Calculated properties

Ca1 Zn2 (Imma) by DFT (r2SCAN) → bulk modulus K 50 GPa
wurtzite indium nitride by hybrid DFT (HSE06) → C33 237 GPa, C44 55.4 GPa, C66 61.8 GPa [measured: InN (P63mc): C33 265 GPa (film, grazing-incidence inelastic x-ray scattering), C44 55 GPa (film, grazing-incidence inelastic x-ray scattering), C66 58 GPa (film, grazing-incidence inelastic x-ray scattering)]